First-principles data

We ran BLYP on CsCl-type CsBr and found that its elastic constant C<sub>33</sub> is 23.7 GPa, its elastic constant C<sub>44</sub> is 2.4 GPa and its elastic constant C<sub>66</sub> is 2.4 GPa. As measured, CsBr (Pm-3m) has a C44 of 7.6 GPa (single crystal, 298 K, adiabatic).
When B1 LiCl is calculated with SCAN, the computed E<sub>g</sub>^dir is 7.33 eV. As measured, it has a band gap of 9.4 eV.
We ran HISS on orthorhombic Ba3 Dy2 P4 S16 [Pbcn, no. 60] (geometry: r2SCAN) (remark: 4f levels left out) and found that its computed bandgap energy is 3.85 eV.
We ran SCAN on cubic Ga1 Pd2 Zr1 [Fm-3m, no. 225] and found that its V/N is 16.3 Å³/atom.
We ran HSE06+D3 on pyrite-type RhSe2 [Pa-3] and found that its formation energy is -0.58 eV/atom.
We ran LDA on C15 CaAl<sub>2</sub> [Fd-3m, no. 227] and found that its V/N is 20.2 Å³/atom. Measurements on it find a volume of 21.49 Å³/atom (diffraction).
When monoclinic NiWO<sub>4</sub> is calculated with r2SCAN, with HSE06's ε∞, the static dielectric constant ε<sub>0</sub> is 15.0. When it is measured, the static permittivity is 19.7 (298 K, epsilon33 component, 5-500 kHz).
We ran BEEF-vdW on Ni2SiO4 [Fd-3m] (remark: in its own antiferromagnetic order) and found that its net spin moment is 0.00 Bohr magnetons per atom.
When RbAg2SbS4 [P3221] is calculated with revPBE+D3, the unit-cell edge length a is 6.579 Å and the c-axis lattice parameter is 16.497 Å. In experiments on it, a = 6.63, c = 16.7 Å (diffraction).
We ran HSE06+D3 on orthorhombic Ga1 Gd4 S9 Sb1 [Aea2, no. 41] and found that its Gd spin moment is 6.98 μB.
We ran HSE06+D3 on monoclinic Cl3 Ta1 [C2/m, no. 12] and found that its Ta spin moment is 0.00 μB.
When D-type Er<sub>2</sub>S<sub>3</sub> is calculated with HSEsol (remark: 4f levels left out), the computed E<sub>g</sub>^dir is 2.13 eV. When Er2S3 (P21/m) is measured, the band gap is 2.58 eV (monoclinic, single crystal).
When Ti3O5(OH)2 [C2/m] is calculated with optB86b-vdW, the formation energy is -2.61 eV/atom.
When orthorhombic Ba1 O8 Se1 V2 [Pnma, no. 62] is calculated with r2SCANh, the formation energy is -2.33 eV/atom.
When wurtzite GaN is calculated with r2SCAN, the bulk modulus B is 197 GPa. In the lab, GaN (P63mc) shows a bulk modulus of 210 GPa (wurtzite, Brillouin scattering).
We ran revPBE+D3 on chalcopyrite CuGaTe<sub>2</sub> and found that its V/N is 26.6 Å³/atom.